PdAu3Ag (P3m1) by rev-vdW-DF2 -> calculated band gap 0.00 eV
Li₂CuP (Fm-3m, No. 225) by vdW-DF-cx -> volume 12.5 Å³/atom [observed: Li2CuP (P-3m1): volume 13.68 Å³/atom (diffraction)]
InGaN₂ (P3m1, No. 156) by vdW-DF-C09 (remark: without LO-TO splitting) -> highest zone-center phonon 637 cm-1
rock-salt TaC (Fm-3m) by PET-OMat-S (machine-learned potential) -> volume 11.2 Å³/atom [observed: volume 11.04 Å³/atom (diffraction)]
InAlP₂ (P3m1, No. 156), at the lattice parameters of InGaP₂ by DFT-PBEsol -> calculated band gap 1.06 eV [observed: In0.5Al0.5P (zincblende random alloy, F-43m): smallest direct gap 2.6 eV (film, low-temperature optical absorption)]
trigonal Li₂ZrF₆, ε_biax = -0.5% in the (0001) plane by DFT-PBEsol (remark: doubtful) -> electron effective mass 4.40 m_e
FeCoPd2 (I-4m2) by MACE-MPA-0 (machine-learned potential) -> bulk modulus 175 GPa
CrMoCN (P3m1, No. 156), ε_biax = +2% in the (0001) plane by DFT (r2SCAN) (remark: doubtful: it includes the strain energy of another functional's geometry) -> energy relative to the unstrained cell -6.754 meV/atom
GeTiO₃, isolated sheet by r2SCAN+rVV10 -> hole mass (harmonic mean over directions) 1.254 m_e, mean in-plane Young's modulus of the sheet 126.1 N/m
NaKNbSe₂ (P3m1, No. 156) by DFT-PBE -> volume 26.9 Å³/atom
GaAlAs₂ (Cm, No. 8) by DFT-PBEsol -> lattice constant a 14.91 Å, lattice constant b 4.015 Å, lattice constant c 6.939 Å, density 4.452 g/cm³, mean distance to the nearest neighbour 2.458 Å, β of the conventional cell 117.7 °
PdAuSn₈ (C222, No. 21), ε_biax = +2% in the (001) plane by DFT-PBEsol -> density of states within about 0.2 eV of the Fermi level 0.467 states/eV per atom
SnGe₃S₄ (C2/m, No. 12) by PET-OMat-S (machine-learned potential) -> volume 21.6 Å³/atom
AlN (Fm-3m) by rSCAN -> calculated smallest direct gap 6.488 eV [observed: AlN (F-43m): smallest direct gap 5.93 eV (film, spectroscopic ellipsometry)]
MgCd₃Zn₄O₈ (P3m1, No. 156), uniaxial strain ∥ [0001]: +1% by DFT-PBE -> lattice constant a 3.385 Å, lattice constant c 22.66 Å, density 5.547 g/cm³, mean distance to the nearest neighbour 2.033 Å, shortest distance from Cd to its first shell of neighbours 2.185 Å, longest distance from Cd to its first shell of neighbours 2.244 Å
GeSi3 (Pm) by HSE06@PBE -> calculated band gap 1.05 eV